{"formula": "CoSi4Tc3Th2", "sg": "Ibam, No. 72", "xc": "r2SCAN", "volume per atom [A^3/atom]": 17.2}
{"formula": "Gd2O7Pd2", "sg": "Imma, No. 74", "case": "neutral O vacancy defect", "xc": "r2SCAN", "change in net magnetic moment per vacancy [μ_B]": 0.00}
{"formula": "Co3NiSi4", "sg": "P1", "case": "(010) surface, no spin", "xc": "r2SCAN", "surface energy γ [J m-2]": 1.55}
{"formula": "AsBi3O6", "sg": "P21, No. 4", "xc": "G0W0@r2SCAN (with r2SCAN's spin-orbit coupling added)", "calculated direct bandgap Eg,dir (G0W0 with SOC) [eV]": 3.23, "calculated G₀W₀+SOC gap difference Eg(direct) − Eg(fundamental) [eV]": 0.16}
{"formula": "LiYTe5", "sg": "Cmcm", "case": "interstitial H", "xc": "r2SCAN", "binding energy (BE) of one additional H atom [eV]": -0.59, "change in cell volume induced by one extra hydrogen atom [Å3]": 9.5, "net cell magnetic moment change ΔM for one added H atom [μ_B]": 0.00}
{"formula": "Cs5PtRbTe2", "sg": "Pm, No. 6", "xc": "r2SCAN+rVV10", "net spin moment [μB/atom]": 0.00}
{"formula": "Cu2I5V", "sg": "Cm, No. 8", "xc": "r2SCAN", "formation energy per atom [eV atom⁻¹]": -0.46}
{"formula": "Li3NbS8Zn4", "sg": "P-4, No. 81", "xc": "r2SCAN", "formation energy per atom [eV atom⁻¹]": -1.13}
{"formula": "KLiTa2W16Se6S30", "sg": "P-3m1", "xc": "r2SCAN+rVV10", "ρ [g/cm³]": 6.93, "energy above the lowest-energy combination of other phases [meV/atom]": 8, "atomisation energy per atom [eV atom⁻¹]": 5.62}
{"formula": "Cu3MnSb2", "sg": "P4mm, No. 99", "xc": "r2SCAN", "volume per atom [A^3/atom]": 17.1}
{"formula": "Ni5Ta", "sg": "F-43m, No. 216", "xc": "r2SCAN", "shear modulus μ [GPa]": 117, "Young's modulus (Y) [GPa]": 303}
{"formula": "N4Ti3", "sg": "Cmmm, No. 65", "xc": "r2SCAN", "bulk modulus K [GPa]": 228, "experiment": "N4Ti3 (I-43d): bulk modulus = 290 GPa (X-ray P-V equation of state in a diamond anvil cell)"}